r2SCAN gives common salt (NaCl) in Pm-3m a V/N of 27.0 Å³/atom. In the lab, NaCl (Fm-3m) shows a volume of 22.43 Å³/atom (diffraction).